First-principles data

| crystal | symmetry | case | theory | remark | result | lab value |
|---|---|---|---|---|---|---|
| Cu2GaBTe3Se | #1 | - | PET-MAD-S 1.6 (machine-learned potential) | - | transverse speed of sound in a polycrystal 2.320 km/s; elastic Debye temperature 270.0 K | - |
| 2H-carborundum | #186 | applied [11-20]–[1-100] shear of +1.2% | AM05 | - | computed smallest direct gap 3.825 eV | unstrained SiC (3C, F-43m): smallest direct gap = 6.0 eV (298 K) |
| GaAlIn2Sb4 | #8 | - | SevenNet-0 (machine-learned potential) | - | bulk modulus 40 GPa | - |
| ε-dititanium nitride | #136 | - | TM | - | density of states within about 0.4 eV of the Fermi level 0.496 states/eV per atom | - |
| CsHS | P21/m | +1% biaxial strain in the (010) plane, other dimensions held | DFT-HSE06 | - | computed band gap 4.21 eV | - |
| Al2NP | Pmc21 | - | PET-MAD-S 1.6+D3(BJ) (machine-learned potential) | - | bulk modulus 135 GPa | - |
| OsSi4P4 | #1 | uniaxial strain ∥ [010]: -1.5% | DFT-r2SCAN | without LO-TO splitting | highest zone-center phonon frequency 537 cm-1 | - |
| anatase (titanium(IV) oxide) | - | uniaxial strain ∥ [001]: +1.6% | DFT-HSE06 | - | volume 11.4 Å³/atom | unstrained TiO2 (I41/amd): volume = 11.37 Å³/atom (298 K, diffraction) |
| MgRhCuZn | Pmmm | - | DFT-r2SCAN | - | computed band gap 0.00 eV | - |
| Zr3VCN | Imm2 | - | MACE-MPA-0 (machine-learned potential) | - | volume 15.4 Å³/atom | - |
| MgZn3Se2STe | #8 | - | PBEsol+D3 | - | hole mass (harmonic mean over directions) 0.280 m_e | - |
| Mg3Zn2S3Se2 | R3m | at 1 GPa | DFT-r2SCAN | without LO-TO splitting | highest zone-center phonon frequency 396 cm-1 | - |
| NaVI3 | #194 | - | DFT-r2SCAN | not the ground state | volume 37.6 Å³/atom | - |
| Ag2CdGeS4 | I-4 | +2.25% biaxial strain in the (001) plane, other dimensions held | DFT-r2SCAN | - | energy relative to the unstrained cell 8.776 meV/atom; mean in-plane stress, positive in tension 2.570 GPa | - |
| MgZn2O3 | #119 | (110)-plane biaxial strain: -1.5% | PET-MAD-S 1.6 (machine-learned potential) | - | volume 11.7 Å³/atom | - |
| ordered Na0.5Li1.5Se | #115 | - | DFT (LDA) | - | volume 19.0 Å³/atom | - |
| PtZn2 | #164 | - | LDA (VWN)+SOC | doubtful | mean Fermi velocity 7.717 10⁵ m/s | - |
| RuB | I41md | - | optB88-vdW | - | density of states within about 0.2 eV of the Fermi level 0.652 states/eV per atom; mean Fermi velocity 3.075 10⁵ m/s | - |
| YGaO3 | #167 | - | MS0 | - | volume 11.0 Å³/atom | - |
| ordered Sn0.125Ge0.125Si0.75 | #25 | applied [010]–[001] shear of +1.5% | GFN1-xTB (tight binding) | - | energy relative to the unstrained cell 0.708 meV/atom; shear stress 0.654 GPa | - |
| CaCd3F8 | Pm-3m | - | WC | - | computed band gap 3.46 eV | - |
| Mg2Cu2Al | #71 | in the unit cell of Mg2Pd2Al | DFT-PBEsol | - | electron-phonon coupling constant λ 0.344; electrons' mean free path at 300 K 15.20 nm | - |
| Ir4PdPt3 | #139 | in the unit cell of Co4PdPt3 | DFT-r2SCAN | - | computed band gap 0.00 eV | - |
| Ag3NbSeTe3 | R3m | - | DFT-PBEsol | - | bulk modulus 25 GPa | - |